Calculated properties

B2 FeSi, biaxially strained by -1% in the (110) plane / CHGNet 0.3.0 (machine-learned potential) / V/N: 10.4 Å^3/atom
MnS (space group No. 119) / SCAN+rVV10 / maximum site-projected spin moment: 4.269 μ_B [lab value: MnS (Fm-3m): ordered moment = 4.54 μB (powder, for Mn, 4.2 K, neutron diffraction)]
Mn₄S₃Se (space group No. 8), lattice parameters set to Cd₄S₃Se values / PET-OMat-S (machine-learned potential) (remark: without LO-TO splitting) / top zone-centre optical mode: 234 cm⁻¹
Ba₅Te₃SSe (space group No. 8), sheared by +1.8% between the [001] and [010] axes / PBEsol / strain energy: 1.103 meV/atom / shear stress component: 0.513 GPa